Computed values

CoMo$_2$B$_2$ [Immm, No. 71] was studied in DFT-r2SCAN, where its volume equals 10 Å³/atom.
cubic HfCaF$_6$ was studied in SevenNet-l3i5 (machine-learned potential), where its volume equals 20 Å³/atom.
Within DFT-r2SCAN, Sn$_3$SeTe$_2$ [Immm, No. 71] is found to have a volume of 31 Å³/atom.
Measurements on Bi2LuO4Cl (P4/mmm) find a volume of 16.18 Å³/atom (diffraction). Within DFT-PBEsol, Bi$_2$LuO$_4$Cl [P4/mmm, No. 123] is found to have a volume of 16 Å³/atom.
Within DFT-r2SCAN, Al$_3$ScMg$_2$O$_8$ [R-3m, No. 166] is found to have a volume of 10 Å³/atom.
When Si (Fd-3m) at ambient pressure is measured, the volume is 20.02 Å³/atom (298 K, diffraction). Within SevenNet-0 (machine-learned potential), bct Si [I4/mmm] (at 2 GPa) is found to have a volume of 21 Å³/atom.
Within CHGNet 0.3.0 (machine-learned potential), LiNaH$_4$O$_2$BrI [Pm, No. 6] (P = 8 GPa) is found to have a volume of 12 Å³/atom.
Within DFT-PBEsol, ScInW2N6 [Pm] is found to have a volume of 14 Å³/atom.
Within DFT-r2SCAN, VAu4 [I4/mmm] (-1.5% biaxial strain in the (001) plane) is found to have a volume of 17 Å³/atom.
Ti3Ir2NiAl3 [P-62m] (+3% biaxial strain in the (0001) plane) was studied in BEEF-vdW, where its volume equals 15 Å³/atom.
Within rev-vdW-DF2, Ti2PdPtGe2 [P-4m2] is found to have a volume of 18 Å³/atom.
Experimentally, Y2SrO4 (Pnma) has a volume of 14.58 Å³/atom (diffraction). Within DFT-r2SCAN, Y$_2$SrO$_4$ [Cmcm, No. 63] is found to have a volume of 15 Å³/atom.
Experimentally, Sr3SiO (Pnma) has a volume of 25.54 Å³/atom (diffraction). cubic antiperovskite Sr$_3$SiO was studied in SevenNet-l3i5 (machine-learned potential), where its volume equals 26 Å³/atom.
Within SCAN+rVV10, AlTa [P2$_1$/m, No. 11] is found to have a volume of 16 Å³/atom.
Within DFT-r2SCAN, ordered Mg$_{0.8}$Zn$_{0.2}$S$_{0.6}$Se$_{0.4}$ [R3m, No. 160] is found to have a volume of 23 Å³/atom.
SnInAgO$_4$ [I-4, No. 82] was studied in r²SCAN+D3(BJ) (remark: doubtful: it relaxed to a cell whose proportions differ from the given one's by over 8%), where its volume equals 18 Å³/atom.